DFT results

half-Heusler ZrNiSn (F-43m), Cu substituting for Ni, 12.5% Cu by rSCAN => calculated widest gap near the Fermi level 0.522 eV, calculated gap between filled and empty levels 0.000 eV; vs measured: undoped ZrNiSn (half-Heusler, F-43m): band gap 0.45 eV (single crystal, optical reflectivity with Kramers-Kronig analysis)
LiScS₂ (R3̄m) by RPBE => calculated widest gap near the Fermi level 1.491 eV, calculated gap between filled and empty levels 1.491 eV